| crystal | space group | case | theory | remark | result | measured |
|---|---|---|---|---|---|---|
| Bi2ScAlO6 | P-6m2 | - | GGA-PBEsol | - | m_e* 0.29 m_e | - |
| NaAgPdH4 | I-4m2 | - | r²SCAN | - | computed bandgap energy 0.5 eV | - |
| Sn2SiGe3 | Cm | - | GGA-PBE | - | computed bandgap energy 0.0 eV | - |
| SrPbHfTiO6 | Pmmm | - | MS2 | - | computed lowest direct bandgap 2.678 eV | - |
| B2 PdCu | - | - | AM05 | - | bulk elastic modulus 182 GPa | - |
| Li8WO6 | R-3 | -1.5% biaxial strain in the (0001) plane | GGA-PBEsol | - | perpendicular strain ε_⊥ along the (0001) normal 1.099 % | - |
| ordered Sn0.25Si0.75O2 | C2/m | [010] axis strained uniaxially by +2% | PET-OMat-S (machine-learned potential) | - | energy difference ΔE with respect to the unstrained lattice 4.895 meV per atom; uniaxial stress σ (positive in tension) 8.612 GPa | - |
| 4H-SiC | P63mc | +1% biaxial strain in the (0001) plane | GGA-PBEsol | without LO-TO splitting | highest optical phonon frequency at Γ 896 cm⁻¹ | unstrained SiC (3-layer polytype, F-43m): highest zone-centre phonon = 795 cm⁻¹ (Raman) |
| ZnHfP2 | R3m | at 2 GPa | PET-MAD-S 1.6 (machine-learned potential) | - | lowest ω_opt(Γ) (< 0 if imaginary) 46.30 cm⁻¹ | - |
| GeSc2Se2Te2 | I-4m2 | - | GGA-PBE | - | hole effective mass (harmonic mean over directions) 0.266 m_e | - |
| Li2NbOsO6 | R3 | - | WC | - | net magnetic moment μ 0.2 μB/atom | - |
| CaZnSn2O6 | R3 | - | rigid-ion Morse (force field) | - | shear modulus (VRH average) 61.61 GPa; Hill-averaged Young's modulus 159.7 GPa; elastic stiffness constant C11 268.6 GPa; elastic stiffness constant C12 116.1 GPa; elastic stiffness constant C13 72.18 GPa; elastic stiffness constant C33 165.4 GPa | - |
| V13Ni3 | P4/mmm | - | GGA-PBE | - | electronic density of states near the Fermi level (within about 0.4 eV) 1.218 states/eV per atom | - |
| Co6TiSiGe5 | P6mm | pressure: 15 GPa | LDA (VWN) | - | electronic density of states near the Fermi level (within about 0.4 eV) 0.710 states/eV per atom; maximum local spin moment 0.000 μB | - |
| ordered LiTa0.5Nb0.5O3 | Amm2 | - | PET-OMAD-S (machine-learned potential) | - | volume 14 Å³ per atom | - |
| Y2Sc3N5 | C2/m | - | MACE-MPA-0+D3(BJ) (machine-learned potential) | - | lowest ω_opt(Γ) (< 0 if imaginary) 176.6 cm⁻¹ | - |
| SnPtS4 | P-3m1 | biaxial ε_∥ = -1%, (0001) plane | PBE+D3(BJ) | - | energy difference ΔE with respect to the unstrained lattice 2.327 meV per atom; half-trace of the in-plane stress tensor (compression negative) -1.841 GPa | - |
| Sb | Pm-3m | - | BLYP | - | volume 33 Å³ per atom | volume = 31.55 Å³/atom (diffraction) |
| manganese(II) sulfide | P63/mmc | pressure: 2.5 GPa | GGA-PBE | - | maximum local spin moment 2.673 μB | MnS (α, Fm-3m) at ambient pressure: ordered moment = 5 μB (for Mn, low temperature, neutron diffraction) |
| KIr4O8 | I4/m | [001] axis strained uniaxially by -1% | GGA-PBE | - | average strain perpendicular to the loading direction 0.347 % | - |
| cubic cadmium fluoride | - | - | GGA-PBE | - | volume 14 Å³ per atom | volume = 13.03 Å³/atom (diffraction) |
| GaB2N2P | P3m1 | - | HSE06@PBE | - | computed bandgap energy 1.8 eV | - |
| HfSSe | P3m1 | (0001)-plane biaxial strain: +3%, cell clamped out of plane | DFT-LDA | - | hole effective mass (harmonic mean over directions) 0.266 m_e | - |
| Ta2Zr3C5 | P-6m2 | - | SevenNet-l3i5 (machine-learned potential) | without LO-TO splitting | highest optical phonon frequency at Γ 709 cm⁻¹ | - |